With Stillinger-Weber (force field), we obtain for Cd5Hg3S8 (P3m1) (P3m1 order with 12% unlike pairs) a total energy with respect to the P3m1 configuration with 25% unlike-atom pairs of -0.001 meV atom⁻¹.
Calculations on AlInS2 (R-3m) (on the lattice of ScInS2) with r2SCAN yield an elastic stiffness c44 of 15.66 GPa, a Poisson's ratio νH in the Hill approximation of 0.296, a longitudinal sound speed in the polycrystalline material of 4.147 km s⁻¹, a polycrystalline transverse sound velocity of 2.232 km s⁻¹ and a Debye temperature ΘD from the average sound velocity of 262.0 K.
Calculations on TiRhAgAl (I-4m2, tetragonal) (with the lattice vectors of TiCoAgAl) with HSE06 yield a computed VBM–CBM gap of 0.00 eV.
Calculations on Ca2Au4GaGe3 (P-4m2, tetragonal) with PBEsol yield an atomic volume of 20.2 Å^3/atom.
With PBEsol, we obtain for FeCo5Li2 (I4/mmm, tetragonal) a density of states within about 0.2 eV of the Fermi energy of 0.940 states/eV per atom, a spin polarization near EF of -62.54 % and a largest local spin magnetic moment μ_spin of 2.497 μ_B.
Calculations on C6H12N2PdS4 (P-1, triclinic) ((100)-plane biaxial strain: -3%) with r²SCAN+rVV10 yield a computed VBM–CBM gap of 2.30 eV.
Calculations on BaHfPb2O6 (P4mm, tetragonal) with HSE06 yield a volumetric mass density of 9.245 g/cm³, an average nearest-neighbour interatomic distance of 2.203 Å, a lattice parameter a of 4.184 Å and a lattice constant c of 8.475 Å.
Calculations on Cu2Cr3VS8 (R-3m, rhombohedral) with SevenNet-0 (machine-learned potential) (remark: without LO-TO splitting) yield a highest optical phonon frequency at Γ of 385 1/cm.
With EAM (force field), we obtain for FePt3Co12 (P4/mmm, tetragonal) (remark: without LO-TO splitting) a highest optical phonon frequency at Γ of 297 1/cm.
With PBEsol, we obtain for InMnGaCl6 (P312) (spins alternating (10-10) planes) a volumetric mass density of 3.153 g/cm³ and an average nearest-neighbour interatomic distance of 2.476 Å.
With HSE06, we obtain for Re3Si (Fm-3m, cubic) a B0 of 351 GPa.
With LDA, we obtain for Sc3NiZn2 (P4/mmm, tetragonal) an atomic volume of 16.1 Å^3/atom.
Calculations on gamma-trilithium phosphate ((010)-plane biaxial strain: +1%) with r²SCAN+D3(BJ)-ATM yield a computed VBM–CBM gap of 6.70 eV. In experiments on unstrained Li3PO4 (γ, Pnma), the band gap is 8.0 eV (single crystal).
With PBEsol, we obtain for KLiNb2S6 (R3, rhombohedral) (remark: doubtful) an average high-frequency dielectric constant of 8.155 and a long-wavelength refractive index n∞ averaged over polarisation directions of 2.856.
Calculations on Ba2RuFeO6 (Fm-3m, cubic) (-0.75% [111] uniaxial strain) with r2SCAN yield an atomic volume of 12.9 Å^3/atom.
Calculations on YRuIn5 (P4/mmm) with PET-OMat-S (machine-learned potential) yield a formation energy of -0.29 eV atom⁻¹.
With sX-LDA, we obtain for Hf3S5Se (R3, rhombohedral) a computed minimum direct energy gap of 1.804 eV. Experiment gives Hf3S5Se (alloy, P-3m1) a band gap of 1.73 eV (300 K, optical absorption edge).
Calculations on CaCdPH (P6_3mc, hexagonal) ((0001)-plane biaxial strain: -2%) with HSE06 yield a computed minimum direct energy gap of 2.709 eV, a hole effective mass mh* harmonically averaged over directions of 0.508 mₑ, an energy relative to the unstrained structure of 5.996 meV atom⁻¹ and a mean biaxial stress (tension positive) of -2.477 GPa.
With HSE06@PBE, we obtain for CdZn2O3 (I-4m2, tetragonal) (with the lattice vectors of MgZn2O3) a computed minimum direct energy gap of 1.755 eV.
With rev-vdW-DF2, we obtain for Ti3VSe3Te5 (P3m1) a net magnetization of 0.07 μ_B/atom.
With r2SCAN, we obtain for Co2Pt2Ni3 (R-3m, rhombohedral) (uniaxially strained by -3.6% along [1-100], zero transverse strain) a density of states within about 0.2 eV of the Fermi energy of 1.003 states/eV per atom, a spin polarization near EF of -71.49 %, a largest local spin magnetic moment μ_spin of 2.025 μ_B, an energy relative to the unstrained structure of 22.67 meV atom⁻¹ and an applied uniaxial stress (σ > 0 for tension) of -17.42 GPa.
With SevenNet-0 (machine-learned potential), we obtain for zircon lutetium orthovanadate (+1% [110] uniaxial strain) an atomic volume of 13.1 Å^3/atom. When unstrained LuVO4 (I41/amd) is measured, the volume is 12.80 Å³/atom (298 K, diffraction).
With LDA, we obtain for CuNiCl3I (P1, triclinic) (remark: not the ground state) a density of states within about 0.2 eV of the Fermi energy of 0.815 states/eV per atom, a spin polarization near EF of -31.39 % and a largest local spin magnetic moment μ_spin of 1.347 μ_B.
Calculations on ZrTaCrC (P-6m2, hexagonal) with BEEF-vdW yield an atomic volume of 14.6 Å^3/atom.
With r2SCAN, we obtain for Fe3Ir (P4/mmm) (+2.4% biaxial strain in the (001) plane) a net magnetization of 2.44 μ_B/atom.
Calculations on Ca5Ga2As4 (Cmce, orthorhombic) with PET-OMat-S (machine-learned potential) yield a formation energy of -0.83 eV atom⁻¹.
With HISS, we obtain for mercury chromite (I4_1/amd, tetragonal) (under biaxial strain of -3% in the (100) plane, other dimensions fixed) a computed VBM–CBM gap of 3.89 eV.
With rVV10, we obtain for V3Fe4Ga (Pmmm, orthorhombic) a lowest zone-center optical phonon frequency (negative if imaginary) of 118.3 1/cm.
With PBEsol+DMFT, we obtain for NbWAu8 (P4/m, tetragonal) (with the lattice vectors of NbWPd8) a long-time d-shell moment in the paramagnet (maximum over sites) of 0.413 μ_B, a maximum instantaneous local moment of a d shell of 1.807 μ_B and a mass enhancement factor of 1.103.
With HISS, we obtain for CoCu3 (I4/mmm, tetragonal) a density of states within about 0.2 eV of the Fermi energy of 0.217 states/eV per atom, a spin polarization near EF of -5.84 % and a largest local spin magnetic moment μ_spin of 1.949 μ_B.
With mBEEF, we obtain for diantimony trioxide (P6_3mc, hexagonal) (P = 12 GPa) a median of the optical transition energies of 4.915 eV.
Calculations on A15 Nb3Au with PBEsol+DMFT yield a long-time d-shell moment in the paramagnet (maximum over sites) of 0.193 μ_B, a maximum instantaneous local moment of a d shell of 1.757 μ_B and a mass enhancement factor of 1.163.